compound; symmetry; system; functional; remark; result; experiment
(11-20) Co2Pd surface; #164; d_slab = 5.1 Å; MEAM (force field); -; specific surface energy 2.07 J/m2; -
(111) L12 LiAl3 surface; -; d_slab = 16.3 Å; PBE; doubtful; density of states N(E) averaged over approximately EF ± 0.2 eV 0.420 states/eV per atom; -
HfZr; -; (11-20)-oriented film, around 10 angstroms thick, outermost hafnium swapped out for aluminum; PBE; -; "mean nearest-neighbour distance 3.004 Å; thickness between the outermost atoms 7.708 Å; substituent–host NN distance in the slab 2.949 Å"; -
TiZrO4; #4; -; PBE; -; volume per atom 10.9 Å³ per atom; -
ThPd2Si2; #139; Pt substitutional on Pd (Pt_{Pd}), 1/10 substitution; r2SCAN; -; density of states N(E) averaged over approximately EF ± 0.4 eV 0.446 states/eV per atom; -
Ge3Si3N8; #159; neutral Si vacancy defect (Vac_{Si}), 28-atom cell, chemical potentials of the pure elements; LDA; doubtful: it includes the strain energy of another functional's geometry; energy of formation 12.88 eV; -
(11-20) CdZnSSe surface; #156; d_slab = 4.1 Å; LDA; -; computed lowest direct band-gap energy E_dir 2.488 eV; Cd0.5Zn0.5S0.5Se0.5 (wurtzite, P63mc): band gap = 2.45 eV (film, 300 K, optical transmission)
LaNiSi; I41md; (110) surface, 7.3 Å film; LDA; -; "mean nearest-neighbour distance 2.447 Å; slab thickness between the outermost nuclei 5.584 Å; shortest nearest-neighbor distance 2.213 Å"; -
MoSi2 (molybdenum disilicide); -; (001)-oriented film, roughly 8 angstroms thick; PBEsol; -; computed VBM–CBM gap 0.00 eV; -
MnFe5; P2/m; (100) surface, 9.6 Å film; r2SCAN; -; "density of states N(E) averaged over approximately EF ± 0.2 eV 0.735 states/eV per atom; spin polarization ratio near the Fermi energy -32.05 %; highest spin magnetic moment among all atomic sites 3.019 μB"; -
TaNbN2; #44; -; PBEsol; without LO-TO splitting; top zone-centre optical mode 592 cm⁻¹; -
AlIn7Te2Se3S3; #156; -; PBE+D3(BJ); -; "theoretical density 5.132 g/cm3; mean nearest-neighbour distance 2.633 Å; length of lattice vector a 4.005 Å; c-axis length 33.05 Å; mean bond length at the In site for 4-fold coordination 2.695 Å; mean bond length at the Al site for 4-fold coordination 2.501 Å"; -
Al (aluminum); #166; -; PET-OMat-S (machine-learned potential); -; volume per atom 23.8 Å³ per atom; Al (Fm-3m): volume = 16.41 Å³/atom (diffraction)
corundum-type In2O3; R-3c; (0001) surface, 12.3 Å film; PBE; -; ionization potential (IP) 6.24 eV; In2O3 (Ia-3): ionisation energy = 8.15 eV
Si4GeSn3; #8; Bi substitutional on Ge (Bi_{Ge}), 1/4 substitution; PBE; -; "length of lattice vector a 8.458 Å; lattice parameter b 8.511 Å; c-axis length 5.980 Å; mean distance between the dopant and its 4 nearest neighbours 2.807 Å; relative variation of the volume per atom 2.428 %"; -
GeSi5; P3m1; (11-20) surface, 5.9 Å film, hydrogen-capped; HSE06@PBE; -; computed lowest direct band-gap energy E_dir 2.167 eV; -
CsTiI2Cl; #123; -; SevenNet-l3i5 (machine-learned potential); -; "shear modulus (VRH average) 12.54 GPa; VRH-averaged elastic modulus E 31.83 GPa; ω_max(Γ) of the simulation cell 262.8 cm⁻¹"; -
CuCrS2; R3m; (11-20) surface, 6.9 Å film; PBE; -; electron affinity χ 4.83 eV; -
BaCu2O2; #141; -; PBE; -; harmonic mean of the directional hole effective masses 0.962 m_0; -
(110) Pb4TeSSe2 surface; #99; d_slab = 15.4 Å; PET-MAD-S 1.6 (machine-learned potential); -; specific surface energy 0.19 J/m2; -
Fe3C2; #139; -; SevenNet-l3i5 (machine-learned potential); "doubtful: it relaxed to a cell whose proportions differ from the given one's by over 8%; without LO-TO splitting"; top zone-centre optical mode 706 cm⁻¹; -
SnSi7; R3m; neutral Sn interstitial, 32-atom cell, Sn-rich; LDA; doubtful: it includes the strain energy of another functional's geometry; energy of formation 2.82 eV; -
VCo2Sn; Fm-3m; (110) surface, 4.3 Å film; PBEsol; -; "density of states N(E) averaged over approximately EF ± 0.2 eV 1.201 states/eV per atom; spin polarization ratio near the Fermi energy -0.60 %; highest spin magnetic moment among all atomic sites 0.500 μB"; -
Sc4Ir7Si6; #229; neutral He in an interstitial position (He_{i}), 34-atom cell, chemical potentials of the pure elements; PET-MAD-S 1.6 (machine-learned potential); -; energy of formation 2.66 eV; -
PtTe2; -; V substituting for Pt in a sheet, 1 in 12; PBE; -; work function φ 4.70 eV; -
KLaO2; #166; -; PBE0; -; "computed largest eigenvalue gap in the neighborhood of the Fermi level 6.003 eV; computed energy gap between occupied and unoccupied states 6.003 eV"; -
t-zirconium dioxide; -; -; MACE-MPA-0 (machine-learned potential); -; volume per atom 11.8 Å³ per atom; volume = 11.13 Å³/atom (diffraction)
WMo; Cmmm; (010) surface, 6.7 Å film; RPBE; -; density of states N(E) averaged over approximately EF ± 0.2 eV 0.884 states/eV per atom; -
(11-20) Hg3Zn2Se2Te3 surface; #160; d_slab = 8.9 Å; PBE; -; "mean nearest-neighbour distance 2.618 Å; slab thickness between the outermost nuclei 7.665 Å; shortest nearest-neighbor distance 2.419 Å"; -
Si3As4; #215; neutral As antisite on the Si site (As_{Si}), 28-atom supercell; PBE; -; computed energy gap between occupied and unoccupied states 0.000 eV; -
D03 Fe3Ni; -; -; EAM (force field); -; volume per atom 11.0 Å³ per atom; -
(110) Rb2BrI surface; #123; d_slab = 7.1 Å; HSE06@PBE; -; computed VBM–CBM gap 5.07 eV; -